DFT results

DFT (PBEsol) predicts that Bi2HfSrSb4 (P4/mmm, #123) (P = 4 GPa) (remark: doubtful: the k-mesh, or the interpolation on it, may be too coarse) has an electronic DOS g(EF) of 0.744 states/eV per atom.
SevenNet-0 (machine-learned potential) gives Ge2ZrTiO6 (P4mm) an average volume per atom of 13.5 Å^3/atom.
PET-OMAD-S+D3(BJ) (machine-learned potential) predicts that Al2SeS (R3m, #160) ((0001) in-plane biaxial strain of +1.2%) has an average volume per atom of 22.2 Å^3/atom.
PET-OMat-S (machine-learned potential) predicts that FeCrB4 (P-6m2, #187) has a lowest ω_opt(Γ) (< 0 if imaginary) of 259.2 cm⁻¹.
DFT (PBE) gives HfNi2Si2 (I4/mmm) (+1.6% biaxial strain in the (001) plane, other dimensions held) a ⟨dNN⟩ of 2.414 Å, a shortest center-to-vertex distance in the Si coordination polyhedron of 2.284 Å and a largest Si–ligand distance in the first coordination shell of 2.328 Å.
r2SCAN+rVV10 gives MoN (I4/mmm) a density of electronic states g(E) within roughly 0.2 eV on either side of the Fermi level of 0.469 states/eV per atom.
DFT (PBE) gives MoHfGe2 (Pmmn, #59) (using the HfTiGe2 cell parameters) a calculated electronic band gap of 0.00 eV.
DFT (PBEsol) predicts that NbZrPb2O6 (Fm-3m, #225) (+2.4% biaxial strain in (001), no Poisson relaxation) has a density of electronic states g(E) within roughly 0.2 eV on either side of the Fermi level of 0.394 states/eV per atom, an E_strain of 19.04 meV per atom and a mean biaxial stress (tension positive) of 9.070 GPa.
DFT (PBEsol) gives Mg2GeSiO6 (R3, #146) a directionally averaged hole effective mass (harmonic mean) of 2.215 mₑ.
r2SCAN meta-GGA predicts that V4ZrN5 (Immm, #71) (uniaxial [100] strain of -1.2%) has an average volume per atom of 9.4 Å^3/atom.
DFT (PBE) gives HfNbO4 (P21/m) (remark: doubtful: it includes the strain energy of another functional's geometry) an E_f of -2.95 eV per atom.
r2SCAN meta-GGA gives VCsBr3 (P63/mmc, #194) ((10-10) in-plane biaxial strain of +1.5%) (remark: not the ground state) a net spin moment of 0.60 Bohr magnetons per atom.
WC predicts that Ru5Mo (P-3m1) has an average volume per atom of 13.8 Å^3/atom.
HSE06 hybrid DFT gives cubic MnK2F6 (using the Rb2MnF6 cell parameters) a net spin moment of 0.33 Bohr magnetons per atom.
DFT (PBEsol) gives LiBiS2 (P4/mmm) (+0.75% biaxial strain in the (001) plane) an E_strain of 1.191 meV per atom and a mean biaxial stress (tension positive) of 1.176 GPa.
DFT (PBEsol) predicts that Ga3As2Sb (Imm2) (-1% biaxial strain in the (100) plane) has an average volume per atom of 24.4 Å^3/atom.
rev-vdW-DF2 gives Ge4SSe2Te (Pm) (+3.6% uniaxial strain along [100]) an effective mass of electrons of 0.36 mₑ.
rev-vdW-DF2 predicts that SiC (P63/mmc, #194) (remark: without LO-TO splitting) has a highest Γ-point phonon frequency of 996 cm⁻¹. In experiments on SiC (3C (zinc blende), F-43m), the highest zone-centre phonon is 797.5 cm⁻¹ (292 K, FTIR reflectance).
DFT (PBEsol) predicts that C15 PbAu2 has a unit-cell edge length a of 7.979 Å, a ρ of 15.72 g/cm³ and a ⟨dNN⟩ of 2.983 Å. As measured, it has a = 7.911 Å (cubic Laves phase, 300 K, powder X-ray diffraction).
HSE06 hybrid DFT gives ScYO3 (P63/mmc, #194) ((0001) in-plane biaxial strain of +3%) a calculated electronic band gap of 4.85 eV. When ScYO3 (phase not stated) is measured, the band gap is 5.8 eV (film, co-sputtered on Ge).
GFN1-xTB (tight binding) predicts that SnSi6C7 (R3m, #160) ([0001], [1-100] shear strain component = +2.25%) has an E_strain of 1.834 meV per atom and a shear stress of 2.266 GPa.
GLLB-SC gives SnCdMgGeO6 (R3, #146) (+3% biaxial strain in (0001), no Poisson relaxation) an effective mass of electrons of 0.27 mₑ.
GW (G0W0 from PBE) predicts that WMoS4 (P-6m2) (-1.5% biaxial strain in the (0001) plane) has a calculated electronic band gap of 1.37 eV. Experimentally, unstrained WMoS4 (alloy, P63/mmc) has a band gap of 1.4 eV (photoluminescence at ambient conditions).
r2SCAN meta-GGA gives Cr2CGe MAX phase (P63/mmc, #194) a density of electronic states g(E) within roughly 0.2 eV on either side of the Fermi level of 0.908 states/eV per atom.
HSE06@PBE predicts that WIn6O12 (R-3, #148) (uniaxial [11-20] strain of +2%) has a calculated electronic band gap of 3.52 eV.
DFT (PBE) gives KYAg8 (C2/m) a density of electronic states g(E) within roughly 0.2 eV on either side of the Fermi level of 0.329 states/eV per atom.
rev-vdW-DF2 gives CrFeCl4 (Cm) (-2.4% biaxial strain in the (001) plane) a largest Fe–ligand distance in the first coordination shell of 2.473 Å and an εzz (z normal to the (001) plane) of 1.706 %.
PET-OMat-S (machine-learned potential) predicts that a two-dimensional crystal of Sn2Hf2TeS3Se4 (ε_biax = -1% in plane) has an E_strain of 1.699 meV per atom and an average in-plane stress (tensile positive) of -0.675 N/m.
DFT (PBEsol) gives Al3Ga5N8 (Cm, #8) (+2% strain along [001], no Poisson relaxation) a ⟨dNN⟩ of 1.925 Å, a shortest center-to-vertex distance in the Ga coordination polyhedron of 1.939 Å and a largest Ga–ligand distance in the first coordination shell of 1.980 Å.
r2SCAN0 gives Zn2HgMgO4 (P3m1, #156) a calculated electronic band gap of 1.83 eV.
HSE06@PBE gives Rh2O3(II)-type In2O3 a calculated Eg^dir of 2.160 eV. When In2O3 (Ia-3) is measured, the band gap is 2.6 eV.
DFT-LDA predicts that La2AgInSb4 (P-4m2) has an average volume per atom of 26.3 Å^3/atom.